1. HfTi₂V₂N₅ (R3̄m): LDA density of states within about 0.2 eV of the Fermi level 0.506 states/eV per atom
2. fcc Ca (Fm-3m), -2% uniaxial strain along [001]: GGA-PBE density of states within about 0.2 eV of the Fermi level 1.304 states/eV per atom, energy relative to the unstrained cell 0.354 meV/atom, uniaxial stress, positive in tension -0.132 GPa
3. WCrGe₂Si₂ (Amm2), +2% biaxial strain in the (100) plane: PW91 density of states within about 0.2 eV of the Fermi level 0.209 states/eV per atom
4. TaWSi4 (Cmmm), -2.25% uniaxial strain along [001]: AM05 density of states within about 0.2 eV of the Fermi level 0.241 states/eV per atom
5. Ti₃Cr₂N₅ (C2/m), +1.6% biaxial strain in the (010) plane, other dimensions held: rVV10 density of states within about 0.2 eV of the Fermi level 0.400 states/eV per atom, spin polarisation near the Fermi level -16.42 %, largest spin moment on one atom 2.202 μB
6. TiVGe2Si2 (F222): rSCAN density of states within about 0.2 eV of the Fermi level 0.339 states/eV per atom
7. Fe3Si (Pm-3m): GGA-PBE density of states within about 0.2 eV of the Fermi level 0.740 states/eV per atom, mean Fermi velocity 2.379 10⁵ m/s, spin polarisation near the Fermi level -61.56 %, largest spin moment on one atom 2.115 μB; vs experiment: Fe3Si (DO3 ordered, Fm-3m): ordered moment 1.35 μB (for Fe, polarized neutron diffraction)
8. Ti₂CO₂ (I4/mmm): r²SCAN density of states within about 0.2 eV of the Fermi level 0.082 states/eV per atom
9. RuBiFe₂O₆ (R3): rSCAN density of states within about 0.2 eV of the Fermi level 0.214 states/eV per atom, spin polarisation near the Fermi level -80.83 %, largest spin moment on one atom 3.890 μB
10. fcc nickel: LDA density of states within about 0.2 eV of the Fermi level 1.692 states/eV per atom, mean Fermi velocity 2.802 10⁵ m/s, spin polarisation near the Fermi level -78.49 %, largest spin moment on one atom 0.626 μB; vs experiment: ordered moment 0.6 μB (for Ni, reduced to saturation at 0 K)
11. InGaBi₂ (R3m): LDA density of states within about 0.2 eV of the Fermi level 0.121 states/eV per atom
12. CoPd3Ni2Si3 (I-4m2): GGA-PBEsol density of states within about 0.2 eV of the Fermi level 0.663 states/eV per atom
13. BiNbSe4 (P-6m2): optB88-vdW density of states within about 0.2 eV of the Fermi level 0.925 states/eV per atom
14. CdAl (R-3m), on the lattice of MgAl: AM05 density of states within about 0.2 eV of the Fermi level 0.341 states/eV per atom, mean Fermi velocity 14.24 10⁵ m/s
15. Ag₃Cu₂NiPb₂ (Amm2), on the lattice of Ag3Cu2NiSn2: LDA density of states within about 0.2 eV of the Fermi level 0.373 states/eV per atom
16. AuTe₂Cl (Cmcm), at 1.5 GPa: r²SCAN (remark: doubtful) density of states within about 0.2 eV of the Fermi level 0.070 states/eV per atom